[HSE06 hybrid DFT] BN, sheet: calculated maximum bandgap in the neighbourhood of the Fermi energy = 5.632 eV, calculated highest occupied to lowest unoccupied eigenvalue gap = 5.632 eV
[PBE0] (11-20)-oriented SnSi5 surface in P3m1, #156, H-terminated 6.0 Å slab: calculated bandgap = 2.80 eV
[DFT (PBE)] Ba3CdInSb4 in Cm: density of states within about 0.4 eV of the Fermi energy = 0.247 states/eV per atom
[Stillinger-Weber (force field)] HgCd2S2Te in P3m1, #156: bulk modulus B = 53 GPa
[PET-OMat-S+D3(BJ) (machine-learned potential)] NbBiC2 in R3m, #160, 2D slab, 1L: enthalpy of formation = 0.94 eV atom⁻¹
[DFT (PBE)] rock-salt InN in Fm-3m (remark: doubtful): density of states within about 0.4 eV of the Fermi energy = 0.038 states/eV per atom
[r2SCAN+D3(BJ)] 4H-niobium diselenide in P-6m2, #187, neutral vacancy on the selenium sublattice (V_Se) (site 1 of 4), 36-site supercell: avg. 1NN radial relaxation around the defect (+ outward, − inward) = 0.280 Å, displacement d_max of the most displaced host atom = 0.649 Å
[DFT (PBE)] alpha-quartz GeO2 in P3221: enthalpy of formation = -1.61 eV atom⁻¹; vs lab value: formation enthalpy = -550 kJ/mol (298 K, thermochemical tables)
[MS2] CoAl3 in Pm-3m, #221: density of states within about 0.4 eV of the Fermi energy = 0.347 states/eV per atom
[PET-MAD-S 1.6 (machine-learned potential)] (11-20)-oriented A7 antimony surface, film thickness 6.6 Å: E_surf = 0.62 J m⁻²
[PBE+D3(BJ)] Hf2Se3Te in P2_1/m, #11: cell parameter a = 6.487 Å, b lattice parameter = 3.758 Å, c = 12.55 Å
[r2SCAN meta-GGA] ZnIn2Se4 (zinc indium selenide) in I-4, #82, neutral vacancy on the zinc sublattice (V_Zn), biaxial ε_∥ = -1% on (001), 35 atoms/cell (remark: doubtful): total magnetic moment per cell = 2 μB
[DFT (PBEsol)] δ-MoN in P63mc, neutral He interstitial, 32-atom cell, N-rich: formation energy = 4.43 eV
[MACE-MPA-0 (machine-learned potential)] Cd3HgTe4 in P-43m, S substituting for Te, 1 in 16: energy of substitution = -0.04 eV
[WC] BaPtSb in P-6m2 (remark: doubtful): density of states within about 0.4 eV of the Fermi energy = 0.566 states/eV per atom
[r2SCAN meta-GGA] double perovskite OsNaBa2O6, neutral hydrogen interstitial (H_i), 30-site supercell (remark: doubtful): density of states within about 0.4 eV of the Fermi energy = 0.337 states/eV per atom, spin polarization around the Fermi energy = 89.90 %
[DFT (PBEsol)] (111)-oriented L12 Fe3Al surface, film thickness 8.3 Å: magnetic moment = 1.64 μ_B/atom
[TPSS] InGaSe2 in R3m, sheet, 2 layers: calculated smallest valence-to-conduction band gap at the same k-point = 1.250 eV
[DFT (PBE)] B1 yttrium monoselenide (remark: doubtful): density of states within about 0.4 eV of the Fermi energy = 0.434 states/eV per atom
[DFT (PBEsol)] (100)-oriented MoVTi2N2 surface in Imm2, #44, film thickness 8.0 Å: E_surf = 2.10 J m⁻²
[DFT-LDA] Sn2GeS2Se4, neutral S vacancy (next to 2 Ge and 1 Sn) in a sheet, 27-atom cell (remark: doubtful): electron affinity = 5.27 eV
[SevenNet-0 (machine-learned potential)] Mo2Ti2CN in Imm2, #44 (remark: without LO-TO splitting): maximum zone-center phonon frequency (no LO-TO splitting) = 570 1/cm
[DFT-LDA] (010)-oriented Ga3PAs2 surface in Imm2, #44, film thickness 11.8 Å: electron affinity = 4.16 eV
[DFT (PBE)] (11-20)-oriented rosiaite-type strontium metaantimonate surface, film thickness 10.7 Å: electron affinity = 5.11 eV